Simulation summary

crystal	space group	case	theory	remark	result	measured
GaAlSb₂	No. 10	-	r2SCAN	doubtful: the gap is so narrow that the bands may be crossed or inverted	theoretical E_g^dir 0.238 eV	-
Sc3In2AlN6	P2/m	-	LDA	-	theoretical E_g^dir 0.860 eV	-
ZnSnAsSb	No. 160	-	HSE06	-	theoretical E_g^dir 0.605 eV	-
MgCdO₂	No. 160	-	HSE06	-	theoretical E_g^dir 2.001 eV	-
LaInS₂	No. 166	-	HSE06	-	theoretical E_g^dir 2.737 eV; hole effective mass m_h* harmonically averaged over directions 0.347 mₑ	-
Pb₇HgTe₈	No. 47	-	TASK	-	theoretical E_g^dir 0.951 eV	-
tellurium (Te)	No. 152	-	QSGW	-	theoretical E_g^dir 1.237 eV	band gap 0.33 eV (0 K)
In₅AlSb₆	No. 146	-	HSEsol	-	theoretical E_g^dir 0.467 eV	-
GaAl3P3N	Amm2	-	HSE06	-	theoretical E_g^dir 0.298 eV; hole effective mass m_h* harmonically averaged over directions 0.476 mₑ	-
Li₂GaAlSe₄	No. 121	-	PBE0+SOC	-	theoretical E_g^dir 3.270 eV	-
GaAl₃As₄	No. 115	-	evGW0@PBEsol	-	theoretical E_g^dir 1.931 eV	Ga0.25Al0.75As (alloy, F-43m): smallest direct gap 2.42 eV (300 K, Schottky barrier photoresponse)
SrInGeH	No. 156	cell parameters taken from SrInSnH	HSE06	-	theoretical E_g^dir 0.457 eV	-
double perovskite Ba₂CdWO₆	-	-	r2SCAN	-	theoretical E_g^dir 3.706 eV	-
Ga₂AlB₂P₅	No. 8	cell parameters taken from Ga₂AlB₂As₅	LDA	-	theoretical E_g^dir 0.783 eV	-
Ca₂HfSnO₆	No. 12	-	AM05	-	theoretical E_g^dir 3.689 eV	-
Ga₄AlBN₆	No. 146	-	mBEEF	-	theoretical E_g^dir 3.201 eV	-
Sn₃PtS₄Se₄	No. 156	-	r2SCAN	-	theoretical E_g^dir 1.436 eV	-
Ru₂Ge₃	No. 116	under 12 GPa pressure	MN12-SX	-	theoretical E_g^dir 1.276 eV	Ru2Ge3 (tetragonal (high-temperature), P-4c2) at ambient pressure: band gap 0.34 eV (high-temperature phase, from resistivity, resistivity vs temperature)
CsPbBr3	R-3c	-	HSE06	-	theoretical E_g^dir 2.628 eV	-
GaAlN₂	No. 122	+2.4% (100) biaxial strain	HSE06	-	theoretical E_g^dir 3.961 eV	-
CsPbCO3F	P-6m2	-	PBEsol	-	theoretical E_g^dir 3.731 eV	-
Na₂ThSb₂	No. 164	-	DD-r2SCANH	-	theoretical E_g^dir 1.876 eV	-
Al3BN2P2	P-4m2	at 12 GPa	HSE06	-	theoretical E_g^dir 1.109 eV	-
Zr₂Pt₂AlSb	No. 122	-	r2SCAN	-	theoretical E_g^dir 1.228 eV	-
K₂ZnS₂	No. 72	-	DD-RSH-CAM	-	theoretical E_g^dir 4.882 eV	band gap 3.9 eV (powder, diffuse reflectance)
RbBa₂SbO	No. 123	-	MS1	-	theoretical E_g^dir 0.492 eV	-
PbMg₄SeTe₄	No. 139	under 4 GPa pressure	HSE06	-	theoretical E_g^dir 1.397 eV	-
Ag2Ga2TeS3	C2	-	HSE12s	-	theoretical E_g^dir 2.043 eV	-
NaLiZnPbSe₄	No. 7	-	LDA	-	theoretical E_g^dir 0.678 eV	-
3R-copper indium oxide	-	-	GLLB-SC	-	theoretical E_g^dir 2.063 eV	-
In₂C₃N₆	No. 12	uniaxial [100] strain of +1.5%	GW (G0W0 from r2SCAN)	-	theoretical E_g^dir 3.189 eV	-
LuBiO4	P2/c	-	HSE06	doubtful	theoretical E_g^dir 2.368 eV; hole effective mass m_h* harmonically averaged over directions 1.988 mₑ; G_VRH 28.51 GPa; Young's modulus (Voigt–Reuss–Hill average) 80.52 GPa; ν_VRH 0.412; polycrystalline longitudinal sound velocity 4.402 km/s	-